Zn2(TeO3)Br2 (Pccn): calculated and measured properties

Volume
- calculated, r2SCAN+rVV10: 20.01 Å³/atom
- lab: 20.48 Å³/atom (293 K, diffraction)

Density
- calculated, r2SCAN+rVV10: 4.84 g/cm³
- lab: 4.725 g/cm³ (orthorhombic, single crystal, calculated from X-ray cell)